Computed values

- cubic trilithium bismuthide, -0.75% [111] uniaxial strain: DFT-PBEsol hole mass (harmonic mean over directions) 0.189 m_e, energy relative to the unstrained cell 0.409 meV/atom, uniaxial stress, positive in tension -0.681 GPa
- cubic germanium(II) selenide, (001) in-plane biaxial strain of -1.5%: MS2 energy relative to the unstrained cell 6.156 meV/atom, mean in-plane stress, positive in tension -3.108 GPa
- cubic SrTiO3 (space group Pm-3m), at 6 GPa: DFT-PBEsol (remark: without LO-TO splitting) top optical phonon 570 cm⁻¹ [lab value: SrTiO3 (cubic perovskite, Pm-3m) at ambient pressure: highest zone-centre phonon 546 cm⁻¹ (earlier experimental reports)]
- hexagonal TlGaS<sub>2</sub> (thallium thiogallate) (space group P-6m2): DFT (LDA) (remark: doubtful: the gap is so narrow that the bands may be inverted) hole mass (harmonic mean over directions) 0.184 m_e
- orthorhombic HfTa<sub>2</sub>W<sub>2</sub>C<sub>5</sub> (space group Imm2), -1.2% [010] uniaxial strain: SevenNet-l3i5 (machine-learned potential) energy relative to the unstrained cell 2.679 meV/atom, uniaxial stress, positive in tension -6.521 GPa
- rock salt silver monochloride (space group Fm-3m): revPBE (remark: without LO-TO splitting) top optical phonon 72 cm⁻¹ [lab value: highest zone-centre phonon 105 cm⁻¹ (290 K, far-infrared reflection)]
- trigonal Se (elemental selenium) (space group P3<sub>1</sub>21), (0001) in-plane biaxial strain of +2%: PBE+D3(BJ) energy relative to the unstrained cell 1.514 meV/atom, mean in-plane stress, positive in tension 0.534 GPa
- Co3NiCu3Ag (space group P-6m2): DFT-PBEsol energy of formation 0.22 eV per atom
- rhombohedral FeInO<sub>3</sub> (space group R32): DFT-PBEsol (remark: not the ground state) density 6.343 g/cm³, mean distance to the nearest neighbour 2.047 Å, lattice constant a 5.315 Å, lattice constant c 14.04 Å, mean distance from the In site to its 6 nearest neighbours 2.184 Å
- tetragonal WPdGe (space group P4/nmm): DFT-PBEsol energy of formation -0.01 eV per atom
- tetragonal Co<sub>2</sub>GaAl (space group P4/mmm): DFT-PBE (remark: without LO-TO splitting) top optical phonon 351 cm⁻¹
- rhombohedral HfWCN (space group R3m): DFT-PBE energy of formation -0.67 eV per atom
- rhombohedral TiWNi<sub>3</sub>Al<sub>3</sub> (space group R3m): EAM (force field) elastic constant C11 151.9 GPa, elastic constant C12 89.88 GPa, elastic constant C13 63.16 GPa, elastic constant C33 191.2 GPa, elastic constant C44 8.19 GPa
- rhombohedral Sn<sub>3</sub>PO<sub>4</sub>F<sub>3</sub> (space group R3), -0.8% [1-100] uniaxial strain: MACE-MPA-0 (machine-learned potential) energy relative to the unstrained cell 0.079 meV/atom, uniaxial stress, positive in tension -0.168 GPa
- tetragonal Ba<sub>2</sub>TiNbO<sub>6</sub> (space group P4/mmm): vdW-DF-cx density of states at the Fermi level 0.200 states/eV per atom
- orthorhombic Pb<sub>11</sub>Bi (space group Pmm2), +1.6% [001] uniaxial strain: DFT-PBEsol (remark: doubtful) density of states within about 0.4 eV of the Fermi level 0.469 states/eV per atom
- D019 MoCo<sub>3</sub> (space group P6<sub>3</sub>/mmc): AM05 net moment 0.21 μB per atom
- trigonal CdZnO<sub>2</sub> (space group P3m1): DFT (LDA) volume 13.4 Å³ per atom
- Ge<sub>2</sub>SiP<sub>3</sub>, 2D form, ε<sub>biax</sub> = +3% in plane: DFT-PBE energy relative to the unstrained cell 16.62 meV/atom, mean in-plane stress, positive in tension 2.659 N/m
- tetragonal Ta<sub>2</sub>O<sub>5</sub> (ditantalum pentoxide) (space group I4/mmm): PBE0@PBE calculated band gap 4.10 eV [lab value: Ta2O5 (phase not stated): band gap 4.2 eV (300 K)]
- trigonal NbMoSSe<sub>3</sub> (space group P3m1): GFN1-xTB (tight binding) (remark: doubtful: it relaxed to a cell whose proportions differ from the given one's by over 8%; without LO-TO splitting) top optical phonon 352 cm⁻¹
- orthorhombic HfGeO<sub>4</sub> (hafnium germanate) (space group Cmmm): DFT (LDA) bulk modulus 245 GPa [lab value: HfGeO4 (I41/a): bulk modulus 242 GPa (high-pressure angle-dispersive powder X-ray diffraction)]
- CaAgGe (space group P-62m): DFT-PBE density of states within about 0.2 eV of the Fermi level 0.547 states/eV per atom
- orthorhombic MgCo<sub>2</sub>O<sub>4</sub> (magnesium cobaltite) (space group Pmmn): DFT (r2SCAN) lattice constant a 5.551 Å, lattice constant b 9.930 Å, lattice constant c 4.812 Å, density 5.163 g/cm³, mean distance to the nearest neighbour 1.909 Å, shortest distance from Mg to its first shell of neighbours 2.033 Å